{"compound": "metallic silver (Ag)", "space_group": "Fm-3m", "observed": "shear modulus = 30.3 GPa (fcc), Young's modulus = 82.7 GPa (293 K, isotropic aggregate), C11 = 119 GPa (single crystal), C12 = 89.7 GPa (single crystal, 293 K, isothermal), C44 = 43.7 GPa (single crystal, 293 K, isothermal)", "method": "r²SCAN", "average Fermi velocity [10⁵ m/s]": 14.71, "VRH shear modulus G [GPa]": 29.31, "Hill-averaged Young's modulus [GPa]": 80.32, "elastic constant C11 [GPa]": 123.9, "elastic constant C12 [GPa]": 92.91, "elastic constant C44 [GPa]": 44.83}
{"compound": "Pb3C2Ge", "space_group": "I-4m2", "method": "PBE", "remark": "doubtful", "near-Fermi-level density of states (DOS, window half-width ≈ 0.2 eV) [states/eV per atom]": 0.238}
{"compound": "hexagonal-diamond Ge", "space_group": "P63/mmc", "observed": "Ge (Fd-3m): bulk modulus = 77 GPa (298 K)", "method": "GFN1-xTB (tight binding)", "K_0 [GPa]": 70}
{"compound": "NiAs-type molybdenum mononitride", "space_group": "P6_3/mmc", "observed": "MoN (P63mc): volume = 10.01 Å³/atom (diffraction)", "method": "LDA", "average volume per atom [A^3/atom]": 9.7}
{"compound": "Ni3Zr", "space_group": "Pm-3m", "system": "on the lattice of TiNi3", "method": "AM05", "maximum local spin moment [μ_B]": 0.000}
{"compound": "MoWS3Se", "system": "two-dimensional (2D) nanosheet, -1.6% uniaxial strain in its plane, at right angles to a shortest lattice vector", "method": "GLLB-SC", "theoretical band gap [eV]": 2.34}
{"compound": "GeSi5", "space_group": "P2/m", "system": "at 3 GPa", "method": "Tersoff (force field)", "average volume per atom [A^3/atom]": 19.8}
{"compound": "PtMnCs2I6", "space_group": "P-3m1", "method": "PBE", "maximum local spin moment [μ_B]": 4.292}
{"compound": "AlCuRuCo", "space_group": "I-4m2", "system": "on the lattice of CoNiCuAl", "method": "LDA", "net magnetic moment μ [μB per atom]": 0.21}
{"compound": "Cu7MgO8", "space_group": "Pm", "method": "PBE", "average volume per atom [A^3/atom]": 11.9}
{"compound": "SnZrSr2O6", "space_group": "I4/m", "system": "+2% biaxial strain in the (110) plane", "method": "PBE", "remark": "doubtful", "direction-averaged hole mass m_h (harmonic mean) [m0]": 2.112}
{"compound": "NiHf3Si4", "space_group": "Pm", "system": "+1.5% biaxial strain in the (010) plane", "method": "PBEsol", "distance from hafnium to the furthest atom in its first coordination sphere [angstrom]": 2.960, "(010) out-of-plane strain [%]": -1.387}
{"compound": "zincblende cadmium monosulfide", "space_group": "F-43m", "system": "+1.5% biaxial strain in the (110) plane", "method": "Stillinger-Weber (force field)", "strain-induced change in total energy [meV/atom]": 4.596, "average of the two in-plane principal stresses (tension taken as positive) [GPa]": 1.945}
{"compound": "YAl2GaN4", "space_group": "Cmmm", "system": "+3% biaxial strain in the (010) plane", "method": "PBE", "theoretical smallest direct gap [eV]": 1.653}
{"compound": "Bi2Cd2Te5", "space_group": "P-3m1", "system": "+1.5% uniaxial strain along [1-100], other dimensions held", "method": "rev-vdW-DF2", "remark": "doubtful", "near-Fermi-level density of states (DOS, window half-width ≈ 0.2 eV) [states/eV per atom]": 0.085}
{"compound": "ZrTiCo2Si4", "space_group": "Pm", "system": "+1% biaxial strain in the (100) plane", "method": "PBEsol", "near-Fermi-level density of states (DOS, window half-width ≈ 0.2 eV) [states/eV per atom]": 0.514, "strain-induced change in total energy [meV/atom]": 2.613, "average of the two in-plane principal stresses (tension taken as positive) [GPa]": 3.151}